First-principles data

zinc-blende ZnTe (+4.5% shear strain between [110] and [001]) was studied in DFT (PBEsol) (remark: without LO-TO splitting), where its maximum zone-center phonon frequency (no LO-TO splitting) equals 185 cm-1. Experiment gives unstrained ZnTe (zinc blende, F-43m) a highest zone-centre phonon of 177 cm⁻¹ (single crystal, 300 K, off-resonance Raman).
PdNO2F6 [Cmmm] (at 1.5 GPa) was studied in HSE06+D3(BJ), where its magnetic moment equals 0.10 μ_B/atom.
Within rVV10, Tl2ICl [Pm] is found to have a volume per atom of 35.8 Å^3/atom.
Within HSE06 hybrid DFT, AgZnSH [R-3m] is found to have a calculated direct band gap of 3.067 eV and a directionally averaged hole effective mass (harmonic mean) of 0.528 m0.
Within r2SCAN+D3(BJ)-ATM, Y2MoNbSi2 [P-4m2] is found to have a magnetic moment of 0.21 μ_B/atom.
Ga4Se3S5 [P1] (+2.4% biaxial strain in the (001) plane, other dimensions held) was studied in r2SCAN meta-GGA (remark: without LO-TO splitting), where its maximum zone-center phonon frequency (no LO-TO splitting) equals 401 cm-1.
AgCuCdSiTe4 [I-4] was studied in DFT-LDA (remark: doubtful: the gap is so narrow that the bands may be inverted), where its effective mass of electrons equals 0.04 m0.
Within PBEsol+DMFT, TiSiSb [P4/nmm] is found to have a largest persistent d-electron local moment in the paramagnet of 0.103 μB, a largest unscreened (instantaneous) d-shell local moment of 1.646 μB and a quasiparticle mass enhancement of 1.115.
rock-salt cadmium(II) oxide (-1.6% uniaxial strain along [001]) was studied in HSE06 hybrid DFT, where its minimum optical phonon frequency ω_min at the Γ point (imaginary modes negative) equals 230.3 cm-1.
Within DFT (PBEsol), ordered In0.25Ga0.75Sb0.5As0.5 [P3m1] is found to have an elastic stiffness constant C33 of 119.6 GPa, an elastic stiffness constant C44 of 25.53 GPa, a Voigt-Reuss-Hill Poisson ratio ν_VRH of 0.268, a Vickers hardness predicted by an empirical model of 4.623 GPa, a longitudinal sound velocity vl (polycrystalline) of 4.180 km/s and a polycrystalline shear wave velocity of 2.355 km/s.
Within rMS-RPBEl, VGaO2 [R-3m] is found to have a calculated band gap Eg of 0.00 eV.
Within HSE06 hybrid DFT, CsKS [F-43m] is found to have a length of lattice vector a of 7.850 Å, a density of 2.803 g/cc and an avg. NN distance rNN of 3.399 Å.
InCuHgSiS4 [I-4] was studied in r2SCAN meta-GGA, where its electronic density of states near the Fermi level (within about 0.2 eV) equals 0.478 states/eV per atom.
In6P2AsSb3 [P3m1] was studied in DFT (PBEsol), where its minimum optical phonon frequency ω_min at the Γ point (imaginary modes negative) equals 23.60 cm-1.
Within HSE06 hybrid DFT, CaAgZnAl2 [Imm2] is found to have a calculated band gap Eg of 0.00 eV.
ilmenite nickel titanium oxide [R-3] (+1.5% uniaxial strain along [1-100]) was studied in rigid-ion Morse (force field) (remark: not the ground state), where its volume per atom equals 10.5 Å^3/atom. Experiment gives unstrained NiTiO3 (R-3) a volume of 10.11 Å³/atom (diffraction).